Simulation summary

We ran VASP (PBEsol with hybrid band edges) on 10^17.5 cm⁻³ Li-doped SnO from growth at 400 °C and anion share 1 (remark: in holes, at the solubility limit) and found that its log10 of the doping limit per cm³ is 18.41.
We ran HSE06+D3 on Cd2GeS4 (I-42m) and found that its calculated band gap is 3.21 eV.
When ScRhP(11-21) (#189) is calculated with RPBE, the energy of CH4's fragments side by side in RPBE is 0.29 eV.
When B2 RhBe(100) is calculated with r2SCAN, the surface energy is 2.43 J/m².
When antiperovskite Mn₃GaC is calculated with PBEsol, the energy of formation is -0.13 eV per atom.
When MoB2P4 (P63mc) is calculated with r2SCAN, the energy above competing phases is 35 meV/atom.
Measurements on Ba3PbO (Pm-3m) find a volume of 32.54 Å³/atom (diffraction). When Ba₃PbO (#74) (no spin) is calculated with PBE, the volume is 33.6 Å³ per atom.
We ran r2SCAN+rVV10 on KNbS2 (P63/mmc) and found that its energy of formation is -1.43 eV per atom.
We ran r2SCAN+rVV10 on Li2WS4 (I-42m) and found that its density is 3.20 g/cm³, its energy above competing phases is 99 meV/atom and its cohesive energy is 4.36 eV/atom.
When Heusler Au₂ZrIn(110) (#225) is calculated with r2SCAN, the surface energy is 1.14 J/m².
We ran r2SCAN+rVV10 on TlSn₂F₅(010) (#11) (against: Si) and found that its semilocal ionisation energy is 5.97 eV and its semilocal electron affinity is 2.61 eV.
We ran HSE (33% exact exchange) defect energies in mass action on 10^18.5 cm⁻³ Li-doped CuI from growth at 350 °C and anion share 0.75 and found that its log10 of the holes per cm³ is 20.12, its log10 of the solubility per cm³ is 20.73 and its supersaturation is -0.276 eV.
When ScOBr (Pmmn) is measured, the volume is 20.36 Å³/atom (293 K, diffraction). When ScOBr (P4/nmm) is calculated with HSE06+D3, the volume is 22.7 Å³ per atom.
When ErAuH (#166) is calculated with r2SCAN, the volume is 17.2 Å³ per atom.
When N-melilite (Y₂Si₃O₃N₄) is calculated with PBEsol, at the excited state's structure, the depth of Ce³⁺'s 5d level below the conduction band is 0.44 eV.
In experiments on NiS (R3m), the formation enthalpy is -82 kJ/mol (millerite, 298.15 K). We ran PBE on rhombohedral NiS and found that its energy of formation is -0.37 eV per atom.
When MgO: MgO with 2 B and 1 H added, and 2 Mg removed, in charge state +1, structure 1b59aa is calculated with our DFT code (PBEsol), the energy from the start is -2.68 eV.
When Sr–V_O pair (threefold O site) in HfO₂ at Δμ(O) = −4 eV is calculated with our DFT code (r2SCAN, Freysoldt), the depth of the first electron is 1.34 eV, the optical depth of the first electron is 2.29 eV and the binding energy is 1.87 eV.
When wolframite InTaO₄ is calculated with r2SCAN, with faces that a learned potential relaxed and DFT didn't, the formation energy of a 5 nm particle, from slabs that a learned potential relaxed and DFT didn't is -2.498 eV per atom.
When Li8HfO6 (R-3) is calculated with r2SCAN, the volume is 8.8 Å³ per atom.
When SiO₂ in the Theta-1 (TON) structure with 9 CF₂ groups at bridging sites is calculated with PBE perturbation theory for the electronic part and Born charges, with r2SCAN-D4 force constants, the static permittivity is 3.82.
When HoRuSi (#62) is calculated with r2SCAN, the volume is 17.6 Å³ per atom.
When CaPbHg3Cl12 (C2) is calculated with HSE06+D3, the energy of formation is -1.10 eV per atom.
When TiO2 (phase not stated) is measured, the ionisation energy is 7.3 eV. When TiO2 (rutile, P42/mnm) is measured, the electron affinity is 4 eV (single crystal, vacuum-reduced n-type, derived using Au work function 4.9 eV, Au Schottky barrier height). When columbite TiO₂(111) is calculated with r2SCAN+rVV10, the semilocal electron affinity is 4.84 eV and the semilocal ionisation energy is 7.90 eV.
We ran PBE on ThPb₃(111) (#221) and found that its work function is 3.73 eV.
When KNa₃Th₂P₄(0001) (#164) is calculated with r2SCAN+rVV10, the surface energy is 0.11 J/m².
When La2Pt2H (Amm2) is calculated with r2SCAN+rVV10, the density is 10.97 g/cm³, the energy above competing phases is 53 meV/atom, the cohesive energy is 5.63 eV/atom and the states at Fermi level is 0.39 per eV per atom.
We ran HSE06 on Y₂O₂Se (#164) and found that its calculated band gap is 3.14 eV.
We ran PBE on the (110) surface of Li2AuSn (F-43m) and found that its work function is 4.05 eV.
When EuHfP₂ (#166) is calculated with r2SCAN, the density is 7.63 g/cm³, the energy above competing phases is -134 meV/atom, the cohesive energy is 5.35 eV/atom and the states at Fermi level is 0.48 per eV per atom.
We ran r2SCAN+rVV10 on Tl2TeCl6 (Fm-3m) and found that its density-of-states mass of the electrons is 1.40 mₑ, its electron mass in the lightest direction is 0.54 mₑ, its electron mass in the heaviest direction is 0.54 mₑ, its electrons' distance to the next band at their edge is 1.22 eV, its density-of-states mass of the holes is 9.62 mₑ and its hole mass in the lightest direction is 2.85 mₑ.
When Cu2Al2SeS3 (C2) is calculated with r2SCAN+rVV10, the net moment is 0.00 μB per atom.